tetragonal Ta$_{2}$W$_{2}$Ir [I4/mmm, No. 139] | HSE06 hybrid DFT | near-Fermi-level density of states (DOS, window half-width ≈ 0.2 eV): 0.619 states/eV per atom
orthorhombic Ti$_{3}$MoSi$_{2}$ [Fmm2, No. 42] | DFT (PBEsol) | polycrystalline P-wave velocity: 7.708 km/s | transverse elastic wave velocity in the polycrystal: 4.571 km/s | elastic-constant Debye temperature T$_{D}$: 614.2 K
tetragonal BaTeSe$_{2}$ [P4mm, No. 99], -1% biaxial strain in the (001) plane | HSE06 hybrid DFT | theoretical VBM–CBM gap: 0.00 eV
hexagonal NaCaP [P$\bar{6}$2m, No. 189] | DFT (PBEsol) | atomic volume: 22.2 Å³/atom
IrIn2 [I4/mcm] | r2SCAN meta-GGA | compression modulus: 103 GPa
cubic ScPdAs [F$\bar{4}$3m, No. 216] | DFT (PBEsol) | atomic volume: 18.5 Å³/atom
Rb2CrCl4 [I4/mmm] | DFT (PBEsol) | lowest zone-center optical phonon frequency (negative if imaginary): 54.23 cm^-1
Cs2Y2CaMgSe6 [Amm2] | DFT (PBEsol) | directionally averaged hole effective mass (harmonic mean): 1.433 m_e | Hill-averaged shear modulus G$_{H}$: 12.30 GPa | modulus of elasticity (Hill average): 30.91 GPa | Hill-averaged Poisson ratio: 0.257 | polycrystalline P-wave velocity: 2.970 km/s
MgPO3 [R-3] | TASK | theoretical minimum direct band gap: 3.538 eV
monoclinic CaMnS$_{2}$O$_{8}$ [C2/m, No. 12] | optB88-vdW | largest single-site spin moment (m$_{max}$): 4.506 Bohr magnetons
triclinic K$_{2}$ScInI$_{4}$Br$_{2}$ [P$\bar{1}$, No. 2] | DFT-LDA | formation enthalpy: -1.65 eV atom⁻¹
tetragonal TiCoAl$_{2}$ [P4/mmm, No. 123] | DFT-LDA (remark: without LO-TO splitting) | maximum zone-center phonon frequency (no LO-TO splitting): 428 cm^-1
hexagonal KLiSe [P$\bar{6}$m2, No. 187] | optPBE-vdW | lowest zone-center optical phonon frequency (negative if imaginary): 104.9 cm^-1
orthorhombic Ti$_{2}$Nb$_{2}$SeS [Imma, No. 74], +3.38% shear strain between [010] and [001] | HSE12s | theoretical VBM–CBM gap: 0.00 eV
Cu3VS3Se [R3m] | DFT (PBEsol) | static dielectric constant: 8.3
triclinic SnPbCl$_{4}$ [P$\bar{1}$, No. 2] | HSE06 hybrid DFT | theoretical VBM–CBM gap: 3.80 eV
orthorhombic ZrPt [Pmma, No. 51] | HISS | atomic volume: 18.0 Å³/atom [observed: ZrPt (Pm-3m): volume = 18.13 Å³/atom (diffraction)]
orthorhombic CsNa$_{2}$Bi [Pmmn, No. 59], at 3 GPa | DFT (PBEsol) | theoretical VBM–CBM gap: 0.56 eV
In4Sb3P [Cm] | HSE06 hybrid DFT | formation enthalpy: -0.21 eV atom⁻¹
Pb2Cd2S3Te [Cm], +1.6% uniaxial strain along [010], other dimensions held | DFT-LDA (remark: doubtful: it relaxed to a cell whose proportions differ from the given one's by over 8%) | energy difference ΔE with respect to the unstrained lattice: 1.852 meV atom⁻¹ | uniaxial stress (tension positive): 1.526 GPa
rhombohedral Ru$_{2}$CO [R3m, No. 160] | PBEsol+DMFT | highest long-lived on-site d-electron moment in the paramagnetic (PM) phase: 0.053 Bohr magnetons | largest instantaneous d-electron local moment: 1.627 Bohr magnetons
BaAg2SnS2Se2 [C2], -2% biaxial strain in the (001) plane | PET-OMat-S+D3(BJ) (machine-learned potential) | lowest zone-center optical phonon frequency (negative if imaginary): 40.04 cm^-1
tetragonal AuCuGa$_{2}$Te$_{4}$ [I$\bar{4}$2m, No. 121] | DFT (PBEsol) | compression modulus: 55 GPa
hexagonal BaRh$_{3}$B$_{2}$ [P6/mmm, No. 191] | SevenNet-0 (machine-learned potential) | atomic volume: 14.5 Å³/atom
AgCuSn [I4mm] | LDA (VWN) (remark: doubtful) | average v$_{F}$: 10.53 10⁵ m/s
monoclinic Cu$_{2}$CdTiSTe$_{3}$ [Cm, No. 8] | BEEF-vdW | theoretical minimum direct band gap: 0.444 eV
orthorhombic HfTi$_{2}$NbN$_{4}$ [Pmm2, No. 25] | DFT (PBEsol) | compression modulus: 299 GPa
hexagonal RbScO$_{2}$ [P6$_{3}$/mmc, No. 194], -2% uniaxial strain along [1-100] | DFT (PBEsol) | lowest zone-center optical phonon frequency (negative if imaginary): 70.07 cm^-1 | relative permittivity ε$_{r}$ (electronic contribution, averaged over directions): 4.130 | orientationally averaged refractive index in the long-wavelength limit: 2.032
cubic NbRuRhGa [F$\bar{4}$3m, No. 216] | DFT (PBEsol) | formation enthalpy: -0.47 eV atom⁻¹
tetragonal InBSb$_{2}$ [P$\bar{4}$m2, No. 115], +1.6% uniaxial strain along [001], other dimensions held | TM | near-Fermi-level density of states (DOS, window half-width ≈ 0.2 eV): 0.144 states/eV per atom | energy difference ΔE with respect to the unstrained lattice: 2.098 meV atom⁻¹ | uniaxial stress (tension positive): 1.734 GPa
hexagonal CrGe$_{2}$ [P6$_{2}$22, No. 180] | HSE06 hybrid DFT | theoretical minimum direct band gap: 1.295 eV
cubic TiMnRhSn [F$\bar{4}$3m, No. 216] | TM | atomic volume: 14.6 Å³/atom